Calculated properties

- cubic Ni5Ti (#216): EAM (force field) longitudinal speed of sound in a polycrystal 5.268 km/s, transverse speed of sound in a polycrystal 2.805 km/s, elastic Debye temperature 405.4 K
- tetragonal NaNbO6W (#113): DFT-PBEsol hole mass (harmonic mean over directions) 3.523 m_e
- VPtAl (P63/mmc), spins alternating (0001) planes: optPBE-vdW (remark: doubtful) magnetic moment 0.0 μB per atom
- monoclinic Pt2Se8VZr (#10): DFT (r2SCAN) (remark: doubtful: it includes the strain energy of another functional's geometry) formation energy -0.7 eV per atom
- ScPdSn (P-62m), +2% uniaxial strain along [0001], other dimensions held: AM05 density of states within about 0.2 eV of the Fermi level 0.384 states/eV per atom
- trigonal AsIn6N4P (#156), -2% biaxial strain in the (0001) plane: DFT (r2SCAN) strain normal to the (0001) plane 1.360 %
- La4IrO7 (C2/m), at 8 GPa: DFT (r2SCAN) volume 15 Å³ per atom
- monoclinic Mo2SSe3 (#8), at 1 GPa: vdW-DF2 calculated band gap 0.0 eV
- PbTiO3 (Amm2): MACE-MPA-0 (machine-learned potential) volume 13 Å³ per atom; vs experimental value: PbTiO3 (P4mm): volume 12.68 Å³/atom (298 K, diffraction)
- trigonal BN2Sc (#156): PET-MAD-S 1.6 (machine-learned potential) volume 10 Å³ per atom
- hexagonal CuIr10Pd (#187): optB88-vdW density of states within about 0.4 eV of the Fermi level 1.168 states/eV per atom
- cubic Li7Zn (#225): SevenNet-0 (machine-learned potential) shear modulus (Hill average) 7.96 GPa, Young's modulus (Hill average) 21.19 GPa, elastic constant C11 24.62 GPa, elastic constant C12 19.17 GPa, elastic constant C44 15.70 GPa, Poisson's ratio (Hill average) 0.332
- monoclinic OsRu3Se4Te4 (#12), +1.5% uniaxial strain along [100]: DFT (LDA) calculated band gap 0.0 eV
- cubic CoCu (#221), at 10 GPa: DFT (r2SCAN) density 9.573 g/cm³, mean distance to the nearest neighbour 2.399 Å, shortest distance from Cu to another atom 2.399 Å
- PrPd2In (Fm-3m), on the lattice of PrAg2In: DFT-PBEsol magnetic moment 0.5 μB per atom
- InTe, sheet, on the lattice of InSe: revTPSS ionization energy 4.9 eV
- orthorhombic Fe5MnPt6 (#65): PET-OMat-S (machine-learned potential) volume 14 Å³ per atom
- tetragonal Al2CuPSe2 (#119), on the lattice of CuAl2PTe2: revTPSS calculated smallest direct gap 0.642 eV
- orthorhombic C4Cr3Nb (#42): DFT-PBEsol formation energy -0.1 eV per atom
- Ta2MoSiC4 (P3m1): DFT-PBEsol (remark: doubtful: two programs disagree under PBEsol) extinction coefficient at 589 nm 2.514
- orthorhombic PtSi3TiW (#38): PET-OMat-S (machine-learned potential) shear modulus (Hill average) 54.54 GPa, Young's modulus (Hill average) 146.7 GPa, Poisson's ratio (Hill average) 0.345, longitudinal speed of sound in a polycrystal 4.894 km/s, transverse speed of sound in a polycrystal 2.379 km/s, elastic Debye temperature 325.0 K
- cubic Heusler GeMn3: hybrid DFT (HSE06) magnetic moment 1.8 μB per atom; vs experimental value: GeMn3 (D0_22, I4/mmm): saturation moment per atom 0.23 μB (298 K, composition Mn3.4Ge)
- tetragonal Cu2Mn2N (#123): PBEsol+SOC magnetic moment 1.2 μB per atom
- tetragonal CrPPt5 (#123), spins alternating (100) planes: DFT (r2SCAN) density of states within about 0.4 eV of the Fermi level 0.707 states/eV per atom, largest spin moment on one atom 3.333 μB, energy relative to the ferromagnetic start 129.8 meV per Cr atom